Simulation summary

| compound | symmetry | system | method | remark | result | measured |
|---|---|---|---|---|---|---|
| RbGeTe2 | I-42m | - | r²SCAN+rVV10 | - | V/N 33.9 Å³ per atom | - |
| YSi9O2 | P-3m1 | - | r2SCAN | - | bulk elastic modulus 106 GPa | - |
| NiGaAlO4 | Imma | - | Slack's formula on r²SCAN+U+rVV10's elastic constants | - | lattice thermal conductivity at 300 K from the Slack model 12.4 W/(m·K) | - |
| Y5AsTe4 | I4/mmm | - | r²SCAN+rVV10 | - | V/N 28.1 Å³ per atom | - |
| zinc-blende InSb | F-43m | - | Boltzmann transport at a constant relaxation time (r²SCAN's bands fitted to HSE06's, with spin-orbit coupling) | - | doping-optimized n-type power factor at 300 K for a 10 fs scattering time 0.4 μW/(cm K²); best-axis power factor S²σ at optimal electron doping at 300 K for a relaxation time of 10 fs 0.4 μW/(cm K²); maximum p-type power factor at 300 K (τ = 10 fs) 4.0 μW/(cm K²); best-axis power factor S²σ at optimal hole doping at 300 K for a relaxation time of 10 fs 4.0 μW/(cm K²); conductivity effective mass at a hole concentration of 10²⁰ cm⁻³ and 300 K 0.37 m₀; constant-relaxation-time thermoelectric power for 10²⁰ holes/cm³ at 300 K 68 μV/K | - |
| spinel manganese ferrite | - | - | r²SCAN+U | - | calculated smallest direct gap 1.03 eV | - |
| Rb2CuNbTe4 | Fddd | - | r²SCAN+rVV10 | - | V/N 36.0 Å³ per atom | - |
| Si14CP12H4 | Cm | - | r2SCAN | - | enthalpy of formation -0.14 eV/atom | - |
| PrRu4B4 | P42/n | (130) surface | LDA | - | WF 4.81 eV | - |
| Ge2As2S7 | Pna21 | - | r2SCAN | - | V/N 33.3 Å³ per atom | - |
| HgBe3Te4(102) slab | I-42m | - | r2SCAN | - | ionization potential (IP) 5.49 eV | - |
| CoNi2Ga2Ge | Ama2 | - | r2SCAN | - | r2SCAN resistivity of a square wire of width 8 nm at 300 K, including any spin-orbit correction 8.7 μΩ-cm; Drude momentum relaxation time of electrons at 300 K in r2SCAN, with any spin-orbit coupling correction included 22.0 fs; phonon-limited resistivity at 77 K from the Ziman formula (r2SCAN, including any spin-orbit correction) 1.83 μΩ-cm; r²SCAN intraband plasma frequency with spin-orbit coupling correction, if any 4.13 eV; phonon-limited TCR at 300 K (r2SCAN, including any SOC correction) 0.369 % per K; electrical resistivity anisotropy ratio (max/min) 10.90 | - |
| titanium dioxide | Pbcn | - | HSE06 | without LO-TO splitting | highest phonon wavenumber at q = 0 (without LO–TO splitting) 835 cm-1 | TiO2 (P42/mnm): highest zone-centre phonon = 828 cm⁻¹ (300 K, polarised Raman) |
| LuHfHO3 | R3m | - | r2SCAN | - | enthalpy of formation -3.08 eV/atom | - |
| GaSi2As | R3m | - | a learned potential, on a structure that the potential relaxed and DFT didn't | - | MLIP-relaxed volume (no DFT relaxation) 21.18 Å³ per atom; E_f (MLIP energy and geometry, not DFT-relaxed) -0.173 eV/atom; MLP-predicted formation energy with respect to competing phases for a structure relaxed by the MLP only, without DFT 58 meV per atom | - |
| Ni2Ga2Al | P-3m1 | - | G₀W₀@r²SCAN | - | inelastic lifetime τ of 2 eV electrons in the G0W0 approximation 13.6 fs; inelastic mean free path of electrons at 2 eV from one-shot GW 10.0 nm; inelastic mean free path of electrons at 5 eV from one-shot GW 3.5 nm; G0W0 quasiparticle lifetime of holes 2 eV below the Fermi level 9.0 fs; G0W0 hole inelastic mean free path at 2 eV 1.2 nm | - |
| WSi2As4 | R3m | - | r2SCAN | - | calculated smallest direct gap 0.79 eV | - |
| Ac2S3 | R-3c | - | r2SCAN | - | V/N 32.9 Å³ per atom | - |
| rock-salt dysprosium arsenide | - | - | phonons alone in r²SCAN, at 300 K | - | r2SCAN electron mean free path at 300 K 29.7 nm | - |
| LuBiAl2Mo2O12 | P21 | temperature: 300 | Boltzmann equation in PET-MAD, on a structure that the potential relaxed and DFT didn't | - | average lattice thermal conductivity at 300 K from the Boltzmann transport equation with a machine-learned potential 2.92 W/(m·K); average isotopically pure lattice thermal conductivity at 300 K (BTE, machine-learning potential) 2.93 W/(m·K); average phonon broadening relative to mode frequency at 300 K from the BTE with a machine-learning force field 2.39 %; wave-like tunneling fraction of κL at 300 K from the Boltzmann transport equation with a machine learning potential 24.88 %; four-phonon scattering fraction for heat-carrying phonons at 300 K (BTE, MLIP) 4.7 %; thermal-conductivity-weighted median phonon mean free path at 300 K from the BTE with a machine-learning interatomic potential 21.1 nm | - |
| La5Bi3Al8O24 | R3 | - | r2SCAN | - | density 7.30 g/cm³; cohesive energy 6.19 eV/atom | - |
| CaHf3S6 | C2/m | - | r²SCAN+rVV10 | - | polarization-dependent reflectance difference (633 nm) 15 points; mean imaginary relative permittivity ε″ due to interband transitions in the 800–2500 nm range 0.1; mean absorption cross section per unit volume of a small sphere in water at wavelengths from 700 to 1350 nm 21.4 μm² per μm³; mean absorption cross section per unit volume of a small sphere in water at wavelengths from 400 to 700 nm 3.4 μm² per μm³ | - |
| Nb3V3O8 | P21/m | - | r²SCAN+U | - | shear modulus μ 116 GPa; Young's modulus of elasticity 284 GPa | - |
| MgGaAsTe | Pca21 | - | r²SCAN+rVV10 | - | enthalpy of formation -0.66 eV/atom | - |
| stumpflite (PtSb) | - | - | r2SCAN | - | V/N 20.9 Å³ per atom | volume = 20.10 Å³/atom (diffraction) |
| Zn2TiGeN4 | Pc | - | TASK | - | calculated difference between the minimum direct gap and the fundamental gap with the TASK functional 0.00 eV | - |
| Sc6O5N | Pmmm | - | anisotropic Eliashberg theory in r²SCAN | - | r2SCAN superconducting critical temperature from the anisotropic Eliashberg equations 13.1 K | - |
| trifluorosulfonium tetrafluoroborate(11-26) slab | R3 | - | r²SCAN+rVV10 | - | specific surface energy 0.20 J/m² | - |
| ScVCoB6 | Pbam | - | r2SCAN | - | magnetic moment 0.00 Bohr magnetons per atom | - |
| BaPbHf2Ge3O12 | P212121 | temperature: 300 | Boltzmann equation in r²SCAN | - | mean fractional phonon linewidth ⟨Γ/ω⟩ at T = 300 K from r²SCAN 5.5 %; relative coherence contribution to the lattice thermal conductivity at 300 K (BTE, r2SCAN) 68.44 % | - |
| SrCu2Sn2Te4 | Cm | - | r²SCAN, of the electrons alone, at long wavelengths | - | refractive index 4.382; optical birefringence 0.484 | - |
| Ra2BaNiO4 | P4/nmm | - | r²SCAN+U, with HSE06's ε∞ | - | highest Γ-point phonon frequency including LO–TO splitting 527 cm-1; width of the negative-permittivity region between 30 and 330 cm⁻¹ 119 cm-1 | - |